Cu3Au-type ScPt₃ / r2SCAN+D3 / magnetic moment 0.00 μB/atom
MnPS3 [C2/m] / r2SCAN+rVV10 (remark: in its own antiferromagnetic order) / magnetic moment 0.00 μB/atom
BaIrO₃ [Pm-3m, #221] / DFT-HSE06 / magnetic moment 0.20 μB/atom; vs observed: BaIrO3 (9-layer polytype, C2/m): saturation moment per atom = 0.006 μB (5 K, magnetisation)
naquite (FeSi) / HSEsol (remark: in its own antiferromagnetic order) / magnetic moment 0.00 μB/atom; vs observed: FeSi (phase not stated): saturation moment per atom = 0.1 μB (5 K, disordered alloy, per Fe atom, magnetisation measurements)
almandine (Fe₃Al₂Si₃O₁₂) / HSE06+D3 (remark: D3 may have made this false) / magnetic moment 0.20 μB/atom
β-Ti3Au [Pm-3n] / rVV10 / magnetic moment 0.00 μB/atom
L10 TiRh / vdW-DF3-opt2 / magnetic moment 0.00 μB/atom
rhombohedral TiF₃ / r2SCAN+rVV10 / magnetic moment 0.25 μB/atom
CsCl-type HfCo / BEEF-vdW / magnetic moment 0.47 μB/atom
perovskite YTiO₃ / B3LYP / magnetic moment 0.20 μB/atom; vs observed: saturation moment per atom = 0.166 μB (single crystal)
rutile CrO2 [P42/mnm] / DFT-PBE / magnetic moment 0.67 μB/atom; vs observed: saturation moment per atom = 0.677 μB (0 K)
CeRu₂Si₂ [I4/mmm, #139] / HSE06+D3 (remark: in its own antiferromagnetic order) / magnetic moment 0.00 μB/atom
B19 TiPt [Pmma, #51] / DFT-PBEsol / magnetic moment 0.00 μB/atom
EuOs4Sb12 [Im-3] / PBE0 (remark: in its own antiferromagnetic order) / magnetic moment 0.00 μB/atom; vs observed: saturation moment per atom = 0.353 μB (filled skutterudite, single crystal, printed per Eu)
EuPO₄ [P2₁/c, #14] / PBE+D3 / magnetic moment 1.00 μB/atom
hematite (Fe₂O₃) / AM05 (remark: in its own antiferromagnetic order) / magnetic moment 0.00 μB/atom; vs observed: saturation moment per atom = 0.002 μB (α (hematite), in a saturating field, along perpendicular to [111], weak ferromagnetic moment of canted antiferromagnet)
marokite (CaMn₂O₄) / vdW-DF3-opt2 (remark: in its own antiferromagnetic order) / magnetic moment 0.00 μB/atom
GdAg2 [I4/mmm] / HSEsol (remark: in its own antiferromagnetic order) / magnetic moment 0.00 μB/atom
Zr₅Ge₃ [P6₃/mcm, #193] / DFT (LDA) / magnetic moment 0.00 μB/atom
CrF₂ [P2₁/c, #14] / DFT-HSE06 (remark: in its own antiferromagnetic order) / magnetic moment 0.00 μB/atom
monoclinic CrCl₃ / r2SCAN+rVV10 / magnetic moment 0.75 μB/atom; vs observed: CrCl3 (rhombohedral low-temperature phase, R-3): saturation moment per atom = 0.75 μB (in a saturating field, 2 K, magnetization)
Mn₂O₃ [Pbca, #61] / DFT-PBE (remark: in its own antiferromagnetic order) / magnetic moment 0.00 μB/atom
Eu9MgB20O41S2 [P63/m] / revPBE+D3 / magnetic moment 0.78 μB/atom
half-Heusler MnPtSn [F-43m] / r2SCAN0 / magnetic moment 1.47 μB/atom; vs observed: saturation moment per atom = 1.17 μB (C1b)
Cr₅Ge₃ [I4/mcm, #140] / revTPSS (remark: in its own antiferromagnetic order) / magnetic moment 0.00 μB/atom
Cs₂AgF₄ [Cmce, #64] / vdW-DF-cx (remark: in its own antiferromagnetic order) / magnetic moment 0.00 μB/atom; vs observed: saturation moment per atom = 0.1286 μB (saturation magnetization)
B2 TiCo [Pm-3m, #221] / DFT-PBE / magnetic moment 0.43 μB/atom
ZrMo₂ Laves phase / optB88-vdW / magnetic moment 0.00 μB/atom
LiCuVO4 [Imma] / BLYP (remark: it relaxed far from the starting structure; in its own antiferromagnetic order) / magnetic moment 0.00 μB/atom; vs observed: saturation moment per atom = 0.1643 μB (single crystal, in a saturating field, along c, 1.3 K, pulsed-field magnetisation)
marcasite FeTe₂ [Pnnm, #58] / optB88-vdW / magnetic moment 0.00 μB/atom
Ni2SiO4 [Fd-3m] / revPBE+D3 (remark: D3 may have made this false; in its own antiferromagnetic order) / magnetic moment 0.00 μB/atom
Fe3Si [Fm-3m] / r2SCANh / magnetic moment 1.79 μB/atom; vs observed: saturation moment per atom = 1.27 μB (D0_3, 6.5 K, bulk, prepared at 800 C)